First-principles data

Crystal	Space group	Case	Method	Remark	Result	measured
LaAg	Pm3̄m, cubic	-	rSCAN	-	calculated electronic band gap 0.00 eV	band gap = 0 eV (a metal, no gap)
NbC	P6̄m2, hexagonal	-	r2SCAN	-	N(E) within ~0.2 eV of EF 0.784 states/eV per atom; average band velocity magnitude at EF 3.732 10⁵ m/s; ħω_p (directional average) 5.392 eV; in-plane Drude plasma frequency 5.622 eV; intraband plasma frequency ωp (E ∥ c) 4.899 eV; direction-averaged resistivity scaling figure of merit (ρ0λ) 7.214 10⁻¹⁶ Ω m²	-
VSi₃	I4/mmm, tetragonal	-	PET-OMat-S (machine-learned potential)	without LO-TO splitting	highest optical phonon frequency at Γ 316 cm-1	-
O3-NaScO2	R-3m	+1% biaxial strain in the (0001) plane	PW91	-	electron effective mass m* 1.25 m_0	-